Computed values

chromium borate (R-3c, #167) by HSE06 hybrid DFT => calculated band gap 4.51 eV
ZrCuKSe3 (Cmcm, #63) by DFT (PBE) => calculated band gap 0.26 eV; vs measured: band gap = 0.9 eV (powder, diffuse reflectance)
YTeCl (P4/nmm, #129) by r²SCAN+rVV10 => calculated band gap 0.90 eV
HfAg3KSe4 (P-43m, #215) by HSE06 hybrid DFT => calculated band gap 2.09 eV